formula, symmetry, system, expt., method, remark, result
KDP-type H6AsNO4, -, "Si_As defect, sublattice concentration 1/4", -, hybrid DFT (HSE06), -, calculated maximum bandgap in the neighbourhood of the Fermi energy 5.520 eV; calculated HOMO-LUMO energy gap ΔEHL 0.000 eV; total spin magnetic moment of the cell 1 μ_B
CsB2TaO6, Pmn21, "P substituting for O (site 1 of 4), 1 in 24", -, DFT (r2SCAN), doubtful, calculated maximum bandgap in the neighbourhood of the Fermi energy 1.143 eV
orthorhombic Na2FeSe2, "Ibam, No. 72", -, -, TASK, not the ground state, calculated maximum bandgap in the neighbourhood of the Fermi energy 1.118 eV; calculated HOMO-LUMO energy gap ΔEHL 1.118 eV
triclinic ordered Cd0.6Hg0.4S0.2Te0.8, "P1, No. 1", -, -, hybrid DFT (HSE06), -, calculated maximum bandgap in the neighbourhood of the Fermi energy 0.753 eV; calculated HOMO-LUMO energy gap ΔEHL 0.753 eV
trigonal ordered Mg0.375Zn0.625S0.625Te0.375, "P3m1, No. 156", "Ga_Zn defect (site 5 of 5), sublattice concentration 1/15", -, HISS, -, calculated maximum bandgap in the neighbourhood of the Fermi energy 1.181 eV; calculated HOMO-LUMO energy gap ΔEHL 0.346 eV; total spin magnetic moment of the cell 1 μ_B; largest single-site spin moment (m_max) 0.233 μ_B
CuZn2AlS4, I-42m, "Ti substituting for Al, 1 in 5", -, GW (G0W0@r2SCAN), -, calculated maximum bandgap in the neighbourhood of the Fermi energy 1.363 eV; calculated HOMO-LUMO energy gap ΔEHL 1.363 eV
orthorhombic Ag2S, "Cmcm, No. 63", -, Ag2S (P21/c): band gap 1.06 eV, r2SCAN50, -, calculated maximum bandgap in the neighbourhood of the Fermi energy 4.495 eV; calculated HOMO-LUMO energy gap ΔEHL 4.495 eV
Ni2GeO4, Fd-3m, "Sn substituting for Ni, 6.25% Sn", -, hybrid DFT (HSE06), "doubtful: the moment doesn't fit the electron count, so bands are partly filled on this k-mesh", calculated maximum bandgap in the neighbourhood of the Fermi energy 3.032 eV; calculated HOMO-LUMO energy gap ΔEHL 0.000 eV; total spin magnetic moment of the cell 29 μ_B; largest single-site spin moment (m_max) 1.700 μ_B
hexagonal Ba4Ta2O9, "P6_3/m, No. 176", "Pb_Ta defect, sublattice concentration 1/4", -, BEEF-vdW, -, calculated maximum bandgap in the neighbourhood of the Fermi energy 2.649 eV; calculated HOMO-LUMO energy gap ΔEHL 0.000 eV
MgBi2O6, P42/mnm, "Nb substituting for Mg, 1 in 4", "undoped MgBi2O6 (trirutile, P42/mnm): band gap 1.66 eV (powder, UV-Vis diffuse reflectance)", HSEsol, -, calculated maximum bandgap in the neighbourhood of the Fermi energy 0.275 eV; calculated HOMO-LUMO energy gap ΔEHL 0.000 eV
monoclinic La2WO6, "P2_1/c, No. 14", "V_La⁰ defect, calculated in a cell of 36 atoms", -, CAM-B3LYP, -, calculated maximum bandgap in the neighbourhood of the Fermi energy 5.612 eV; calculated HOMO-LUMO energy gap ΔEHL 5.612 eV; total spin magnetic moment of the cell 1 μ_B; largest single-site spin moment (m_max) 0.786 μ_B
tetragonal NaAcPb2S4, "I4/mmm, No. 139", -, -, GAM, -, calculated maximum bandgap in the neighbourhood of the Fermi energy 1.453 eV; calculated HOMO-LUMO energy gap ΔEHL 1.453 eV
orthorhombic YCuO3, "Pnma, No. 62", -, -, hybrid DFT (HSE06), -, calculated maximum bandgap in the neighbourhood of the Fermi energy 1.644 eV; calculated HOMO-LUMO energy gap ΔEHL 1.644 eV
monoclinic Cd3S2Te, "Cm, No. 8", -, -, DFT (LDA), -, calculated maximum bandgap in the neighbourhood of the Fermi energy 0.380 eV; calculated HOMO-LUMO energy gap ΔEHL 0.380 eV
half-Heusler ZrIrAs, -, -, -, DFT (PBEsol), -, calculated maximum bandgap in the neighbourhood of the Fermi energy 0.460 eV; calculated HOMO-LUMO energy gap ΔEHL 0.460 eV
monoclinic LaAuO3, "P2_1/m, No. 11", -, -, CAM-B3LYP, -, calculated maximum bandgap in the neighbourhood of the Fermi energy 6.534 eV; calculated HOMO-LUMO energy gap ΔEHL 6.534 eV
orthorhombic GeSe, -, "Zn_Ge defect, sublattice concentration 1/16", undoped GeSe (Pnma): band gap 1.08 eV (indirect), rVV10, -, calculated maximum bandgap in the neighbourhood of the Fermi energy 0.884 eV; calculated HOMO-LUMO energy gap ΔEHL 0.884 eV
6H-SiC, P63mc, "Cu substituting for Si (site 1 of 3), 1 in 24", "undoped SiC (6H, P63mc): band gap 3.0 eV (300 K, indirect)", DD-RSH-CAM, doubtful, calculated maximum bandgap in the neighbourhood of the Fermi energy 1.339 eV; total spin magnetic moment of the cell 0.500 μ_B; largest single-site spin moment (m_max) 0.150 μ_B
defect antifluorite Li6CoO4, -, "Cd_Li defect (site 2 of 2), sublattice concentration 1/24", -, hybrid DFT (HSE06), -, calculated maximum bandgap in the neighbourhood of the Fermi energy 1.885 eV; calculated HOMO-LUMO energy gap ΔEHL 1.057 eV; total spin magnetic moment of the cell 11 μ_B; largest single-site spin moment (m_max) 2.566 μ_B
orthorhombic CaHfO3, "Imma, No. 74", "V_Hf⁰ defect, calculated in a cell of 30 atoms", -, hybrid DFT (HSE06), -, calculated maximum bandgap in the neighbourhood of the Fermi energy 3.703 eV; calculated HOMO-LUMO energy gap ΔEHL 0.000 eV; total spin magnetic moment of the cell 4 μ_B; largest single-site spin moment (m_max) 0.573 μ_B
trigonal Sc2In3GaN6, "P3m1, No. 156", "Ga_In⁰ defect (site 1 of 3), calculated in a cell of 36 atoms", -, hybrid DFT (HSE06), -, calculated maximum bandgap in the neighbourhood of the Fermi energy 2.550 eV; calculated HOMO-LUMO energy gap ΔEHL 2.550 eV
monoclinic AgBiW2O8, "C2/m, No. 12", "W_i⁰ defect, calculated in a cell of 24 atoms", -, hybrid DFT (HSE06), -, calculated maximum bandgap in the neighbourhood of the Fermi energy 0.931 eV; calculated HOMO-LUMO energy gap ΔEHL 0.162 eV
monoclinic La2Cl5At, "Pm, No. 6", -, -, DFT (LDA), -, calculated maximum bandgap in the neighbourhood of the Fermi energy 3.144 eV; calculated HOMO-LUMO energy gap ΔEHL 3.144 eV
triclinic CrGe2F6, "P-1, No. 2", "V_Cr⁰ defect, calculated in a cell of 36 atoms", -, DD-r2SCANH, -, calculated maximum bandgap in the neighbourhood of the Fermi energy 4.628 eV; calculated HOMO-LUMO energy gap ΔEHL 4.628 eV; total spin magnetic moment of the cell 10 μ_B; largest single-site spin moment (m_max) 3.327 μ_B
monoclinic ordered W0.5Mo0.5S1.5Te0.5, "Pm, No. 6", "Te_Mo⁰ defect (next to 5 S and 1 Te), calculated in a cell of 24 atoms", -, HSE06+D3(BJ), -, calculated maximum bandgap in the neighbourhood of the Fermi energy 0.412 eV; calculated HOMO-LUMO energy gap ΔEHL 0.344 eV
monoclinic ordered Ga0.8Al0.2As0.2Sb0.8, "Cm, No. 8", -, -, GW (G0W0@HSE06), -, calculated maximum bandgap in the neighbourhood of the Fermi energy 1.087 eV; calculated HOMO-LUMO energy gap ΔEHL 1.087 eV
monoclinic SrGe2O5, "C2/c, No. 15", -, -, hybrid DFT (HSE06), -, calculated maximum bandgap in the neighbourhood of the Fermi energy 4.341 eV; calculated HOMO-LUMO energy gap ΔEHL 4.341 eV
LuBiO4, C2/c, "S substituting for O (3-fold site), 1 in 16", -, LAK, -, calculated maximum bandgap in the neighbourhood of the Fermi energy 2.896 eV; calculated HOMO-LUMO energy gap ΔEHL 1.010 eV
orthorhombic PNF2, "Cmc2_1, No. 36", "Ge_P defect, sublattice concentration 1/8", -, HSE06+D3(BJ), -, calculated maximum bandgap in the neighbourhood of the Fermi energy 5.053 eV; calculated HOMO-LUMO energy gap ΔEHL 1.594 eV; total spin magnetic moment of the cell 1 μ_B; largest single-site spin moment (m_max) 0.577 μ_B
rhombohedral ordered Ga0.375Al0.625P0.25As0.75, "R3m, No. 160", "In_Al defect (site 4 of 5), sublattice concentration 1/15", -, DFT (r2SCAN), -, calculated maximum bandgap in the neighbourhood of the Fermi energy 1.492 eV; calculated HOMO-LUMO energy gap ΔEHL 1.492 eV
post-perovskite MgGeO3, Cmcm, "Fe substituting for Ge, 25% Fe", "undoped MgGeO3 (Pbca): optical gap 5.68 eV (polycrystal, 295 K, diffuse reflectance)", DFT (PBEsol), -, calculated maximum bandgap in the neighbourhood of the Fermi energy 0.425 eV; calculated HOMO-LUMO energy gap ΔEHL 0.248 eV
orthorhombic FeAs2O, "Pmc2_1, No. 26", "O_i⁰ defect, calculated in a cell of 32 atoms", -, r2SCAN0, -, calculated maximum bandgap in the neighbourhood of the Fermi energy 2.241 eV; calculated HOMO-LUMO energy gap ΔEHL 2.241 eV; total spin magnetic moment of the cell 0.000 μ_B; largest single-site spin moment (m_max) 3.466 μ_B